Computed values

Q: What does DFT-LDA give for UPS in P4/nmm (remark: the magnetic order is undecided)?
A: The largest local moment is 1.43 Bohr magnetons, the μ_0M_s is 0.00 T, the Fermi-level spin polarization magnitude is 0.0 % and the magnetic energy difference ΔE = E$_{other}$ − E$_{FM}$ (lowest-energy other order) is -1 meV per magnetic atom.
Measurements on it find an ordered moment of 1.6 μB (ZrSiS type, for U) and a saturation moment per atom of 0.3433 μB (single crystal, 20 K, vibrating-sample magnetometry).

Task: estimate the r2SCAN meta-GGA result for calcium hexafluorotitanate (CaTiF$_6$) in Fm-3m.
Answer: r2SCAN electronic dielectric constant 2.05